First-principles data

| formula | space group | system | method | result | measured |
|---|---|---|---|---|---|
| Co | Fm-3m | at 5 GPa | PBE | mean density of states in a window of roughly ±0.2 eV centred on E<sub>F</sub> 1.165 states/eV per atom; ⟨v<sub>F</sub>⟩ 3.725 10⁵ m/s; spin polarisation near the Fermi level -74.42 %; highest spin moment of any atom 1.631 Bohr magnetons; direction-averaged Drude plasma frequency 7.501 eV; ρ × λ (directional average) 4.489 10⁻¹⁶ Ω m² | Co (P63/mmc): product of resistivity and mean free path = 12.2 10⁻¹⁶ Ω m² (film, by Fuchs' model, Fuchs-Sondheimer fit of resistivity against thickness); Co (P63/mmc) at ambient pressure: plasma energy = 3.97 eV (Drude fit by eye to infrared optical constants); Co (cubic close-packed (fcc), nanocrystalline, Fm-3m): ordered moment = 1.8 μB (film, 21.6 nm, for Co, 300 K, SQUID magnetometry) |
| Si<sub>3</sub>Ge<sub>2</sub>Sn | P3m1, #156 | +2.4% (10-10) biaxial strain, out-of-plane dimension fixed | PBEsol | mean density of states in a window of roughly ±0.2 eV centred on E<sub>F</sub> 0.096 states/eV per atom; energy relative to the unstrained structure 13.26 meV per atom; average in-plane stress (tensile positive) 3.740 GPa | - |